When α-PbF₂ (space group Pnma, #62) is calculated with HSE06@PBE, the computed energy gap is 5.5 eV. Experiment gives PbF2 (phase not stated) a band gap of 5.8 eV (300 K).
When MoTiCN (space group P3m1, #156) (+1% uniaxial deformation along [11̄00], cell otherwise fixed) is calculated with r²SCAN, the computed energy gap is 0.0 eV.
We ran LDA on PtRu₃ (space group P6̄m2, #187) (under biaxial strain of -1.5% in the (0001) plane) and found that its computed energy gap is 0.0 eV.
When ZnPbSSe (space group P3m1, #156) (-1.5% [0001] uniaxial strain) is calculated with GGA-PBEsol, the computed energy gap is 0.2 eV.
When Sn2SSe3 (space group P3m1) (-1.5% biaxial strain in the (0001) plane) is calculated with HSE06@PBE, the computed energy gap is 1.1 eV.
When ordered Mg₀.₈₇₅Zn₀.₁₂₅O (space group Cmmm, #65) (-2.25% [100] uniaxial strain) is calculated with mBJ, the computed energy gap is 5.6 eV.
When Nb4AsP3 (space group P1) is calculated with AM05, the computed energy gap is 0.0 eV.
When GaIn₂Cu₃Se₆ (space group P4̄m2, #115) (under biaxial strain of -1% in the (001) plane) is calculated with PBE0, the computed energy gap is 1.5 eV.
We ran LDA on ordered In₀.₅Ga₁.₅O₃ (space group Cm, #8) and found that its computed energy gap is 1.2 eV. When In0.5Ga1.5O3 (alloy) is measured, the band gap is 4.55 eV (PLD film).
We ran AM05 on Ru₂CrTaN₄ (space group P3m1, #156) and found that its computed energy gap is 0.0 eV.
We ran GGA-PBE on ordered Mg₀.₅Cd₀.₅S (space group P3m1, #156) (+0.5% [11̄00] uniaxial strain) and found that its computed energy gap is 1.9 eV.
We ran TPSS on Hf₂N₂Se (space group P3̄m1, #164) and found that its computed energy gap is 0.7 eV.
When HfMo2Si2 (space group I4/mmm) is calculated with LDA, the computed energy gap is 0.0 eV.
We ran r²SCAN+rVV10 on TaWS4 (space group Cm) and found that its computed energy gap is 0.0 eV.
When ordered CaCd₀.₅Zn₀.₅O₂ (space group P4/mmm, #123) is calculated with GGA-PBE, the computed energy gap is 0.0 eV.
We ran GGA-PBE on Sc₂YN₃ (space group C2/m, #12) (C2/m atomic arrangement with 44% mixed pairs) (remark: doubtful: the gap is so narrow that the bands may be crossed or inverted) and found that its computed energy gap is 0.1 eV.
We ran r²SCAN+rVV10 on tetragonal perovskite HfSrO₃ and found that its computed energy gap is 4.6 eV. Measurements on HfSrO3 (cubic perovskite, Pm-3m) find a band gap of 6.1 eV.
We ran r²SCAN on BiCd₃NAs₂ (space group P6̄m2, #187) (at 1.5 gigapascals) and found that its computed energy gap is 0.0 eV.
When Ga₂InLuO₆ (space group P3̄m1, #164) (under biaxial strain of -2% in the (0001) plane) is calculated with HSE06@PBE, the computed energy gap is 3.9 eV.
When ordered Si₀.₅Ge₂.₅N₄ (space group Pm, #6) is calculated with GGA-PBE, the computed energy gap is 2.3 eV.
We ran HSE06@PBE on ZrHfLaKO₆ (space group I4̄, #82) and found that its computed energy gap is 5.8 eV.
We ran GGA-PBEsol on Zn₂Cd₄SSe₅ (space group P3m1, #156) (under biaxial strain of -0.5% in the (0001) plane) and found that its computed energy gap is 0.6 eV.
We ran GGA-PBEsol on CP2 (space group Pa-3) and found that its computed energy gap is 0.0 eV.
We ran r²SCAN0 on TiSi₃O₈ (space group P2/m, #10) and found that its computed energy gap is 3.9 eV.
When ordered Cd₀.₅Hg₀.₅S (space group P3m1, #156) is calculated with GLLB-SC, the computed energy gap is 1.0 eV.
When ordered Ga₀.₅Al₀.₅N (space group P3m1, #156) (under biaxial strain of -0.8% in the (112̄0) plane) is calculated with GW (G0W0@PBE), the computed energy gap is 4.0 eV.
When LiSbO₂ (space group P4mm, #99) is calculated with GW (G0W0@PBE), the computed energy gap is 2.5 eV.
We ran GGA-PBE on Zn₃K₂P₂Br₂ (space group Ima2, #46) and found that its computed energy gap is 2.2 eV.
When a two-dimensional crystal of ordered MoSe₀.₅S₁.₅ is calculated with LDA, the computed energy gap is 1.7 eV.
We ran LDA on ordered MgS₀.₅Se₀.₅ (space group P4/mmm, #123) (-1.5% [110] uniaxial strain) and found that its computed energy gap is 2.0 eV.
We ran r²SCANh on monoclinic ZrO2 (space group P21/c) and found that its computed energy gap is 5.0 eV. In experiments on it, the band gap is 5.83 eV (monoclinic, direct).
We ran GGA-PBE on SnZrBa₂O₆ (space group P4/mmm, #123) and found that its computed energy gap is 2.4 eV. When BaZr0.5Sn0.5O3 (alloy, Pm-3m) is measured, the band gap is 4.2 eV (UV-vis diffuse reflectance at room temperature).